First-principles data

Formula	Symmetry	System	Method	Result	experiment
GeSc2Te4	-	2D form, +0.8% uniaxial strain along a shortest lattice vector	PBEsol	theoretical Eg^dir 1.109 eV	-
ordered AlSe0.5S0.5	P-6m2	-	PBE+D3(BJ)	D_calc 2.984 g/cm³; average nearest-neighbor distance 2.385 Å; cell length a 3.641 Å; average distance from the Al site to its 4 nearest neighbors 2.431 Å	-
InMn2NaTe4	I-42m	+1.5% uniaxial strain along [110]	PBE	net spin moment 0.00 Bohr magnetons per atom	-
B1 CHf	-	-	AM05	DOS within ~0.2 eV of EF 0.144 states/eV per atom	-
Al2NP	P3m1	-0.75% biaxial strain in the (10-10) plane	optB86b-vdW	cell volume per atom 15.0 Å³/atom	-
BiNa2O6Sb	R3	+2% biaxial strain in the (0001) plane, other dimensions held	PBE	average nearest-neighbor distance 2.130 Å; shortest center-to-vertex distance in the Bi coordination polyhedron 2.157 Å; distance from Bi to its farthest first-shell neighbor 2.187 Å	-
GaVS2Se2	Pm	-	PBE+D3(BJ)	cell volume per atom 19.5 Å³/atom	-
CrB	Cmcm	+2% uniaxial strain along [010]	r2SCAN	cell length a 2.890 Å; unit-cell parameter b 7.950 Å; unit-cell edge length c 2.890 Å; D_calc 6.283 g/cm³; average nearest-neighbor distance 1.957 Å; shortest center-to-vertex distance in the B coordination polyhedron 1.772 Å	CrB (Cmcm): a = 2.967, b = 7.868, c = 2.931 Å (Guinier-Hägg X-ray diffraction, on the paper's own axes); unstrained CrB (orthorhombic (ξ), Cmcm): density 6.05 g/cm³ (pycnometry)